Cd4STe3 (space group C2/m) was studied in PBEsol, where its formation energy equals -0.31 eV/atom.

Ag2Cu2TiTe4 (space group I-42m, No. 121) was studied in HSE06 (remark: without LO-TO splitting), where its highest-frequency Γ mode without LO–TO splitting equals 277 cm^-1.

AgTaF6 (silver hexafluorotantalate) (space group R-3m, No. 166) was studied in PBEsol, where its m_e* equals 0.67 mₑ.

ordered MgS0.25Te0.75 (space group Amm2, No. 38) was studied in B1WC, where its volume per atom equals 30.0 Å3/atom.

CsPbIrH6 (space group P3m1) was studied in PBEsol, where its ε(0) equals 18.7.

In the lab, Bi2S3 (Pnma) shows a volume of 25.11 Å³/atom (diffraction). Within rVV10, stibnite-type bismuth sulfide is found to have a volume per atom of 26.0 Å3/atom.

Within HSE06, Cs2InBiCl6 (space group Fm-3m) is found to have a calculated E_g of 1.91 eV.

Within r2SCAN, hexagonal tantalum disilicide (at 10 gigapascals) (remark: without LO-TO splitting) is found to have a highest-frequency Γ mode without LO–TO splitting of 437 cm^-1.